DFT results

[PET-OMat-S (machine-learned potential)] Nb4CrCuB4 (P4/m): formation energy = -0.55 eV/atom
[r2SCAN] Mg8Pd2Ag4SnSi (C2/m): volume = 17.9 Å³/atom
[HSE06] Ta2GaGe (P6_3/mmc) (remark: doubtful: it includes the strain energy of another functional's geometry): formation energy = 0.04 eV/atom
[r2SCAN+D3(BJ)] CS2 (P4_2/mnm), at 0.5 GPa (remark: doubtful): hole mass (harmonic mean over directions) = 1.016 m_e
[LDA] ZnRhSi2 (P4/nmm) (remark: doubtful: it includes the strain energy of another functional's geometry): formation energy = -0.33 eV/atom
[PET-OMat-S (machine-learned potential)] Sc2GeO5 (C2/c): volume = 13.1 Å³/atom; vs experimental value: volume 12.69 Å³/atom (diffraction)
[LDA] Hf2PtNiGe2 (R3m): volume = 17.2 Å³/atom
[HSEsol] hcp Fe (P6_3/mmc): calculated band gap = 0.00 eV; vs experimental value: Fe (Im-3m): band gap 0 eV (a metal, no gap)